{"compound": "orthorhombic AlSe", "space_group": "Immm", "method": "rMS-RPBEl", "N(E) within ~0.4 eV of EF [states/eV per atom]": 0.404}
{"compound": "orthorhombic AlCu2Ta", "space_group": "Cmmm", "method": "r2SCAN", "N(E) within ~0.4 eV of EF [states/eV per atom]": 0.465}
{"compound": "tetragonal Ir5Pt", "space_group": "P4/mmm", "method": "MS-B86bl", "N(E) within ~0.4 eV of EF [states/eV per atom]": 0.996}
{"compound": "BeCuAgSnTe4", "space_group": "I-4", "method": "MS1", "N(E) within ~0.4 eV of EF [states/eV per atom]": 0.205}
{"compound": "orthorhombic BaCdMgSb2", "space_group": "F222", "method": "PBEsol", "N(E) within ~0.4 eV of EF [states/eV per atom]": 0.101, "highest zone-center phonon frequency of the computed cell [cm-1]": 233.3, "mixing enthalpy with respect to I4/mmm BaMg2Sb2 and I4/mmm BaCd2Sb2 [meV atom⁻¹]": -14.37}
{"compound": "monoclinic CdMgPd4Pt4", "space_group": "C2/m", "method": "HSE06", "N(E) within ~0.4 eV of EF [states/eV per atom]": 0.596, "highest zone-center phonon frequency of the computed cell [cm-1]": 301.3}
{"compound": "tetragonal Cu2Nb3", "space_group": "I4/mmm", "method": "AM05", "N(E) within ~0.4 eV of EF [states/eV per atom]": 0.607}
{"compound": "monoclinic AgAl4Au4Sr2Zn", "space_group": "C2/m", "system": "pressure: 1 GPa", "method": "r2SCAN", "N(E) within ~0.4 eV of EF [states/eV per atom]": 0.301}
{"compound": "tetragonal NbSi8VW2", "space_group": "P4/mmm", "method": "PBEsol", "N(E) within ~0.4 eV of EF [states/eV per atom]": 0.273, "Voigt–Reuss–Hill shear modulus [GPa]": 171.3, "modulus of elasticity (Hill average) [GPa]": 402.9, "second-order elastic constant C11 [GPa]": 339.8, "second-order elastic constant C12 [GPa]": 152.8, "second-order elastic constant C13 [GPa]": 100.4}
{"compound": "trigonal C3SiTa8", "space_group": "P-3m1", "method": "PBEsol", "N(E) within ~0.4 eV of EF [states/eV per atom]": 0.398, "Voigt–Reuss–Hill shear modulus [GPa]": 103.9, "modulus of elasticity (Hill average) [GPa]": 271.8, "second-order elastic constant C11 [GPa]": 388.9, "second-order elastic constant C12 [GPa]": 157.9, "second-order elastic constant C13 [GPa]": 146.9}
{"compound": "monoclinic HfY2Zn3", "space_group": "C2/m", "method": "HSE06", "N(E) within ~0.4 eV of EF [states/eV per atom]": 0.642}
{"compound": "tetragonal Ag2Au4La5Y", "space_group": "I4mm", "method": "HSE06", "N(E) within ~0.4 eV of EF [states/eV per atom]": 0.668}
{"compound": "tetragonal Al2Ir3Mo", "space_group": "P4/mmm", "method": "HSE06", "N(E) within ~0.4 eV of EF [states/eV per atom]": 0.188}
{"compound": "Zr3CuAu2Ga3Sn3", "space_group": "P-1", "system": "-2% biaxial strain in the (010) plane", "method": "r2SCAN", "N(E) within ~0.4 eV of EF [states/eV per atom]": 0.384, "strain energy [meV atom⁻¹]": 7.623, "direction-averaged in-plane stress σip (positive for tension) [GPa]": -3.324}
{"compound": "hexagonal CSi5", "space_group": "P-6m2", "system": "uniaxial strain ε = -3% along [1-100]", "method": "AM05", "N(E) within ~0.4 eV of EF [states/eV per atom]": 0.145}
{"compound": "tetragonal As6GeHf4Pb", "space_group": "I-42m", "method": "vdW-DF3-opt1", "N(E) within ~0.4 eV of EF [states/eV per atom]": 0.394, "mixing enthalpy with respect to P-4m2 Hf2GeAs3 and P-4m2 Hf2PbAs3 [meV atom⁻¹]": 20.16}
{"compound": "CsCl-type AgY", "method": "PBEsol", "N(E) within ~0.4 eV of EF [states/eV per atom]": 0.826, "Voigt–Reuss–Hill shear modulus [GPa]": 29.68, "modulus of elasticity (Hill average) [GPa]": 78.74, "second-order elastic constant C11 [GPa]": 102.5, "second-order elastic constant C12 [GPa]": 62.33, "second-order elastic constant C44 [GPa]": 38.53, "experiment": "C11 102.4 GPa (300 K, experiment quoted from Morris et al. 2004), C12 54 GPa (300 K, experiment quoted from Morris et al. 2004), C44 37.2 GPa (300 K, experiment quoted from Morris et al. 2004)"}
{"compound": "monoclinic AlLu2O6Sn3", "space_group": "C2/m", "method": "r2SCAN", "N(E) within ~0.4 eV of EF [states/eV per atom]": 0.119, "Voigt–Reuss–Hill shear modulus [GPa]": 55.81, "modulus of elasticity (Hill average) [GPa]": 146.1, "Hill-averaged Poisson ratio": 0.309, "aggregate compressional wave velocity VP [km/s]": 5.138, "polycrystalline transverse sound velocity [km/s]": 2.701}
{"compound": "triclinic Fe4GaZn", "space_group": "P-1", "method": "r²SCAN+rVV10", "N(E) within ~0.4 eV of EF [states/eV per atom]": 0.391, "near-EF spin polarization [%]": -13.62, "maximum site-projected spin moment [Bohr magnetons]": 2.588}
{"compound": "tetragonal NiRu2Sc3", "space_group": "P4/mmm", "method": "PBEsol+SOC", "N(E) within ~0.4 eV of EF [states/eV per atom]": 0.585}
{"compound": "tetragonal In2Lu3ScZn2", "space_group": "I4mm", "method": "PBEsol", "N(E) within ~0.4 eV of EF [states/eV per atom]": 0.635, "Voigt–Reuss–Hill shear modulus [GPa]": 38.26, "modulus of elasticity (Hill average) [GPa]": 97.79, "highest zone-center phonon frequency of the computed cell [cm-1]": 203.7, "mixing enthalpy with respect to P4/mmm Sc2ZnIn and P4/mmm Lu2ZnIn [meV atom⁻¹]": 3.789, "Hill-averaged Poisson ratio": 0.278}
{"compound": "monoclinic Ba2GePb", "space_group": "C2", "method": "r²SCAN+SOC", "N(E) within ~0.4 eV of EF [states/eV per atom]": 0.402}
{"compound": "tetragonal Ru3Si2W", "space_group": "P4/mmm", "method": "PBEsol", "N(E) within ~0.4 eV of EF [states/eV per atom]": 0.426}
{"compound": "orthorhombic MgPt3", "space_group": "Fmmm", "method": "HSE06", "N(E) within ~0.4 eV of EF [states/eV per atom]": 0.722, "highest zone-center phonon frequency of the computed cell [cm-1]": 276.5}
{"compound": "tetragonal BaPtSi2Sn", "space_group": "I4mm", "method": "HSE06", "N(E) within ~0.4 eV of EF [states/eV per atom]": 0.287, "highest zone-center phonon frequency of the computed cell [cm-1]": 298.2, "mixing enthalpy with respect to I4mm BaPtSn3 and I4mm BaPtSi3 [meV atom⁻¹]": 48.82}
{"compound": "tetragonal AuLi", "space_group": "P4/nmm", "system": "periodic 4/4 multilayer", "method": "PBEsol", "N(E) within ~0.4 eV of EF [states/eV per atom]": 0.328}
{"compound": "hexagonal AgTi", "space_group": "P-6m2", "system": "periodic 1/1 multilayer", "method": "PBEsol", "N(E) within ~0.4 eV of EF [states/eV per atom]": 1.163, "direction-averaged ωp [eV]": 4.424, "Drude ħω_p (ab-plane component) [eV]": 4.409, "Drude plasma frequency for light polarized along c [eV]": 4.454, "ρ0λ averaged over transport directions [10⁻¹⁶ Ω m²]": 8.218, "basal-plane ρλ [10⁻¹⁶ Ω m²]": 8.331}
{"compound": "orthorhombic Al2BaGaMg", "space_group": "F222", "method": "r²SCAN+D3(BJ)-ATM", "N(E) within ~0.4 eV of EF [states/eV per atom]": 0.342, "mixing enthalpy with respect to I-4m2 BaMgGa3 and I-4m2 BaMgAl3 [meV atom⁻¹]": 33.40}
{"compound": "Y2Sc2As3S", "space_group": "Cmmm", "method": "HISS", "N(E) within ~0.4 eV of EF [states/eV per atom]": 0.210, "highest zone-center phonon frequency of the computed cell [cm-1]": 315.7, "mixing enthalpy with respect to Cmmm Sc4As3S and Cmmm Y4As3S [meV atom⁻¹]": 60.17}
{"compound": "cubic Bi3Nb4Rh4Sb", "space_group": "P-43m", "method": "r2SCAN", "N(E) within ~0.4 eV of EF [states/eV per atom]": 0.746, "near-EF spin polarization [%]": 70.40, "highest zone-center phonon frequency of the computed cell [cm-1]": 221.1, "maximum site-projected spin moment [Bohr magnetons]": 1.526, "mixing enthalpy with respect to F-43m NbRhSb and F-43m NbRhBi [meV atom⁻¹]": -5.957}
{"compound": "half-Heusler HfRuSb", "method": "LDA", "N(E) within ~0.4 eV of EF [states/eV per atom]": 1.016}
{"compound": "cubic CuGa5O8", "space_group": "F-43m", "method": "LDA", "N(E) within ~0.4 eV of EF [states/eV per atom]": 0.463, "near-EF spin polarization [%]": -10.64, "maximum site-projected spin moment [Bohr magnetons]": 0.098}